In6GaAlP8 [Pm]; DFT (PBEsol); ρ: 4.458 g/cc; average nearest-neighbour interatomic distance: 2.472 angstrom; cell length a: 7.048 angstrom; lattice parameter b: 4.074 angstrom; c-axis length: 13.41 angstrom; conventional-cell β: 90.01 degrees
CuZnO2 [P3m1]; DFT (PBEsol) (remark: doubtful); ρ: 5.818 g/cc
ZnCdSn2O6 [R3]; DFT (PBE); ρ: 6.665 g/cc; average nearest-neighbour interatomic distance: 2.088 angstrom; cell length a: 5.478 angstrom; c-axis length: 14.70 angstrom; avg. NN distance at the Zn site (6 neighbors): 2.222 angstrom
TiSiO4 [No. 5]; DFT (PBEsol); ρ: 2.070 g/cc; average nearest-neighbour interatomic distance: 1.694 angstrom; cell length a: 9.169 angstrom; lattice parameter b: 5.295 angstrom; c-axis length: 9.250 angstrom; conventional-cell β: 90.47 degrees
Pb4As2S5Te2 [R-3m]; r2SCAN+rVV10; ρ: 6.841 g/cc; average nearest-neighbour interatomic distance: 2.880 angstrom; cell length a: 4.076 angstrom; c-axis length: 70.55 angstrom; avg. NN distance at the As site (6 neighbors): 2.813 angstrom
calcium zirconium titanium oxide (Ca2ZrTiO6) [No. 25]; DFT (PBE); ρ: 3.806 g/cc; average nearest-neighbour interatomic distance: 2.007 angstrom; cell length a: 3.908 angstrom; lattice parameter b: 7.769 angstrom; c-axis length: 4.531 angstrom; avg. NN distance at the Ca site (12 neighbors): 2.860 angstrom
Ga4As3P [No. 215]; DFT (PBE); ρ: 4.833 g/cc; average nearest-neighbour interatomic distance: 2.438 angstrom; cell length a: 5.685 angstrom; avg. NN distance at the Ga site (4 neighbors): 2.462 angstrom
sodium tin antimonide (NaSnSb) [No. 129]; DFT (PBEsol); ρ: 4.507 g/cc; average nearest-neighbour interatomic distance: 3.060 angstrom; cell length a: 5.417 angstrom; c-axis length: 6.616 angstrom; avg. NN distance at the Sn site (4 neighbors): 3.032 angstrom
indium gallium arsenide (In3GaAs4) [No. 215]; DFT (PBE); ρ: 5.274 g/cc; average nearest-neighbour interatomic distance: 2.581 angstrom; cell length a: 6.080 angstrom; avg. NN distance at the As site (4 neighbors): 2.634 angstrom
zirconium vanadium titanium silicide (ZrVTi2Si4) [No. 65]; DFT (PBEsol); ρ: 4.940 g/cc; average nearest-neighbour interatomic distance: 2.569 angstrom; cell length a: 7.338 angstrom; lattice parameter b: 8.760 angstrom; c-axis length: 3.663 angstrom; avg. NN distance at the V site (12 neighbors): 2.676 angstrom
Sn2GeC [No. 156]; DFT-LDA; ρ: 6.324 g/cc; average nearest-neighbour interatomic distance: 2.299 angstrom; cell length a: 3.850 angstrom; c-axis length: 6.589 angstrom; mean first-shell distance at the Sn site: 2.274 angstrom
Ni3TeO6 [R3], no spin; r2SCAN meta-GGA; ρ: 6.497 g/cc; average nearest-neighbour interatomic distance: 1.983 angstrom
bcc Ni; DFT (PBEsol); ρ: 9.329 g/cc; average nearest-neighbour interatomic distance: 2.385 angstrom; cell length a: 2.754 angstrom; avg. NN distance at the Ni site (8 neighbors): 2.385 angstrom [experiment: Ni (Fm-3m): density = 8890 kg/m³ (298 K, 99.6% Ni); Ni (Im-3m): a = 2.82 Å (film, 3.5 nm, grazing-angle XRD)]
hafnium vanadium selenide (HfVSe4) [No. 65]; DFT (PBEsol); ρ: 6.614 g/cc; average nearest-neighbour interatomic distance: 2.498 angstrom; cell length a: 8.653 angstrom; lattice parameter b: 8.771 angstrom; c-axis length: 3.608 angstrom; avg. NN distance at the Se site (3 neighbors): 2.545 angstrom
BiInAsSb [R3m]; DFT (PBEsol); ρ: 8.038 g/cc; average nearest-neighbour interatomic distance: 2.942 angstrom; cell length a: 4.124 angstrom; c-axis length: 21.90 angstrom; avg. NN distance at the In site (6 neighbors): 3.074 angstrom
Cd2AsH [No. 123]; DFT (PBEsol); ρ: 7.002 g/cc; average nearest-neighbour interatomic distance: 2.355 angstrom; cell length a: 4.362 angstrom; c-axis length: 3.749 angstrom; avg. NN distance at the Cd site (2 neighbors): 2.181 angstrom